First-principles data

compound, symmetry, theory, remark, calculated energy gap [eV], measured
ZnAl2Se2S2, C2, GW (G0W0@r²SCAN), -, 4.22, -
Zr2NiZn3, "P63/mmc, #194", r²SCAN, -, 0.00, -
SrCa2Po3, "Immm, #71", r²SCAN+rVV10, -, 1.77, -
LiBa2GaS4, "P21/m, #11", HSE06, -, 3.06, band gap 3.54 eV (diffuse reflectance)
Cs3Sc2NpSe6, "C2/m, #12", r²SCAN+rVV10, -, 0.81, -
La2N2S, C2/c, HSE06, -, 1.26, -
Zr4NS, "I41md, #109", HSE06, -, 0.00, -
antifluorite Rb2Te, Fm-3m, GW (G0W0@r²SCAN), -, 3.72, Rb2Te (phase not stated): band gap 3.3 eV
FrPuF6, "R-3, #148", r²SCAN+U, -, 2.37, -
Cs2SiH4F2, "C2/m, #12", HSE06, -, 4.45, -
La2Cu4GaAl3, P-4m2, r²SCAN, -, 0.00, -
Li2NdPmSe4, "P2/m, #10", HSE06, 4f levels left out, 2.13, -
TiPd5Cu4, "P4/mmm, #123", r²SCAN, -, 0.00, -
AgIn5Se4S4, "P-42m, #111", HSE06, -, 1.20, -
AlSn4Se6, P1, HSE06, -, 0.80, -
C10H6Br4Cl2CoN2, "P-4b2, #117", HSE06, -, 4.03, -
Yb2Cu(SO4)2(TeO3)2, "P-1, #2", r²SCAN+U, -, 0.79, -
SrCu2O3, "Cmmm, #65", HSE06, -, 3.21, -
Au4Si, "C2221, #20", HSE06, -, 0.00, -
Pd3CrTe8, "C2/m, #12", HSE06, -, 0.00, -
Ba2MgC6O6N6, "R-3, #148", GW (G0W0@r²SCAN), -, 6.83, -
La2NiRh2, "Immm, #71", r²SCAN, -, 0.00, -
CaAgCrF6, "P-31c, #163", HSE06, -, 5.01, -
KTl2GaI4, "P2/m, #10", HSE06, -, 2.54, -
Ni3S2, "Cmcm, #63", HSE06, -, 0.00, "Ni3S2 (R32): band gap 0 eV (a metal, no gap)"
Tl2HgMnBr6, P-1, HSE06, -, 2.05, -
CaVMoO6, "Cc, #9", HSE06, -, 2.63, -
Y6Ge2Te3Se, "C2/m, #12", HSE06, -, 0.00, -
RaPo, "Fm-3m, #225", HSE06, -, 2.21, -
RbMgMnBr5, C2/c, HSE06, -, 4.83, -
Sr4Nb3O10(PO4), "P1, #1", HSE06, -, 3.56, -
HgZnSe2, "I-42d, #122", HSE06, -, 1.00, -